DFT results

We ran HSE06 on trirutile-type MgBi2O6 ((001) in-plane biaxial strain of -1%) and found that its calculated smallest direct gap is 1.249 eV, its energy relative to the unstrained cell is 1.868 meV/atom and its mean in-plane stress, positive in tension is -2.388 GPa. In the lab, unstrained MgBi2O6 (P42/mnm) shows an optical gap of 1.8 eV (diffuse reflectance).

When MgZnO2 (No. 141) (-0.8% strain applied along the [001] axis) is calculated with GGA-PBEsol, the calculated smallest direct gap is 3.133 eV. As measured, MgZnO2 (alloy, P63mc) has a band gap of 4.5 eV (film).

We ran HSE06 on WAlO4 (No. 12) ((010) in-plane biaxial strain of -0.5%) and found that its calculated smallest direct gap is 2.394 eV, its energy relative to the unstrained cell is 0.828 meV/atom and its mean in-plane stress, positive in tension is -2.664 GPa.

When Cd2Be2S3Se (Amm2) is calculated with GGA-PBEsol, the calculated smallest direct gap is 1.499 eV.

We ran TPSSh on HfSn2O6 (No. 8) and found that its calculated smallest direct gap is 3.371 eV.

We ran evGW@r²SCAN on rock-salt LaN (No. 225) and found that its calculated smallest direct gap is 0.272 eV.

When In3B2P3As2 (Imm2) is calculated with HSE06, the calculated smallest direct gap is 0.725 eV.

When La4S2TeSeH4 (C2/m) (-1.5% biaxial strain in the (010) plane) is calculated with LDA, the calculated smallest direct gap is 1.847 eV.

We ran DD-PBE0 on B8 BaO and found that its calculated smallest direct gap is 4.498 eV. Measurements on BaO (NaCl type, Fm-3m) find a smallest direct gap of 3.98 eV (single crystal, 2 K, direct gap at X point).

When B3N2P (No. 44) is calculated with r²SCANh, the calculated smallest direct gap is 1.439 eV.

When InAl2P2As (No. 156) ((10-10) in-plane biaxial strain of +1.5%) is calculated with GGA-PBEsol, the calculated smallest direct gap is 0.800 eV.

When Mg2Al2S3Te2 (No. 164) is calculated with rVV10, the calculated smallest direct gap is 2.525 eV.

When MgHg5ZnTe7 (No. 160) is calculated with HSE06, the calculated smallest direct gap is 0.403 eV.

We ran LDA on In3Ga5Se5S3 (No. 156) (under an applied pressure of 2 GPa) and found that its calculated smallest direct gap is 0.604 eV.

We ran r²SCAN0 on Sr5Se4Te (Immm) and found that its calculated smallest direct gap is 3.904 eV.

When CdSiPAs (No. 24) is calculated with B3PW91, the calculated smallest direct gap is 2.269 eV.